First-principles data

We ran r²SCAN on CaMgRh3Si (space group R-3m) and found that its atomic volume is 16 Å³ per atom.
When SCl6 (space group R3m) is calculated with rev-vdW-DF2, the atomic volume is 34 Å³ per atom.
We ran r²SCAN+U on the titanium tantalum oxide TiTaO4 (space group I41md) and found that its atomic volume is 11 Å³ per atom.
When the lithium nickel oxide LiNi4O5 (space group I4/m) is calculated with r²SCAN, the atomic volume is 9 Å³ per atom.
When Pb3Bi2Te2Se4 (space group R-3m) is calculated with r²SCAN+rVV10, the atomic volume is 31 Å³ per atom.
We ran r²SCAN on Cs4BaU3O12 (space group R-3m) and found that its atomic volume is 19 Å³ per atom.
When Mg(ClO4)2 (space group I-4m2) is calculated with r²SCAN, the atomic volume is 12 Å³ per atom. Experimentally, Mg(ClO4)2 (P21/c) has a volume of 12.82 Å³/atom (296 K, diffraction).
We ran HSE on the sodium yttrium sulfide NaYS2 (space group P63mc) and found that its atomic volume is 23 Å³ per atom. Measurements on NaYS2 (R-3m) find a volume of 22.49 Å³/atom (302 K, diffraction).
We ran r²SCAN+rVV10 on LaCu2Ga intermetallic (space group Pmma) (no spin) and found that its atomic volume is 19 Å³ per atom.
We ran GGA-PBE on Li3In intermetallic (space group P63/mmc) and found that its atomic volume is 19 Å³ per atom.
We ran r²SCAN on the titanium niobium selenide Ti3Nb6Se (space group Cmcm) and found that its atomic volume is 18 Å³ per atom.
When Li2CaAg intermetallic (space group Fm-3m) is calculated with r²SCAN, the atomic volume is 21 Å³ per atom.
We ran r²SCAN on EuYClF4 (space group P4/nmm) and found that its atomic volume is 17 Å³ per atom.
We ran r²SCAN+rVV10 on the potassium europium indium sulfide KEu2InS4 (space group I-42m) and found that its atomic volume is 24 Å³ per atom.
When the lanthanum nickel silicide LaNiSi (space group I41md) is calculated with GGA-PBE, the atomic volume is 21 Å³ per atom.
We ran r²SCAN on TlThF5 (space group P21/m) and found that its atomic volume is 17 Å³ per atom.
When the thallium yttrium cobalt oxide TlYCo2O6 (space group Pmc21) is calculated with r²SCAN+U, the atomic volume is 10 Å³ per atom.
We ran r²SCAN on tetragonal YOCl and found that its atomic volume is 17 Å³ per atom. Experiment gives it a volume of 16.75 Å³/atom (diffraction).
We ran HSE on Li6NBr3 (space group Fm-3m) and found that its atomic volume is 18 Å³ per atom. When it is measured, the volume is 17.59 Å³/atom (diffraction).
When the potassium cobalt oxide K2CoO3 (space group Cmcm) is calculated with HSE, the atomic volume is 15 Å³ per atom.
When the lanthanum thorium tin carbide La4Th2Sn2C (space group I4/mmm) is calculated with r²SCAN+rVV10, the atomic volume is 28 Å³ per atom.
When K2Au intermetallic (space group I4/mcm) is calculated with GGA-PBE, the atomic volume is 42 Å³ per atom.
When Rb2CeBr4F2 (space group C2/m) is calculated with r²SCAN, the atomic volume is 34 Å³ per atom.
When CsCl-type PuRu (space group Pm-3m) is calculated with GGA-PBE, the atomic volume is 19 Å³ per atom. Measurements on it find a volume of 19.03 Å³/atom (diffraction).
We ran r²SCAN on the barium platinum germanide BaPtGe3 (space group I4mm) and found that its atomic volume is 22 Å³ per atom. Measurements on it find a volume of 21.31 Å³/atom (293 K, diffraction).
When the manganese palladium telluride MnPdTe2 (space group P-3m1) is calculated with r²SCAN, the atomic volume is 23 Å³ per atom.
When ramsdellite MnO2 (space group Pnma) is calculated with r²SCAN, the atomic volume is 10 Å³ per atom. In experiments on MnO2 (Pnma), the volume is 9.85 Å³/atom (diffraction).
We ran r²SCAN+rVV10 on the barium gadolinium thorium arsenide Ba3Gd2Th5As10 (space group P-3m1) and found that its atomic volume is 29 Å³ per atom.
We ran r²SCAN on the barium copper oxide Ba4CuO5 (space group Cmcm) and found that its atomic volume is 19 Å³ per atom.
We ran r²SCAN on the copper gallium germanide Cu6GaGe (space group Pmm2) and found that its atomic volume is 12 Å³ per atom.
When Mn2FeAs (space group Cmcm) is calculated with r²SCAN, the atomic volume is 14 Å³ per atom.
We ran r²SCAN on the thallium tungsten oxide Tl4WO5 (space group I-4) and found that its atomic volume is 23 Å³ per atom.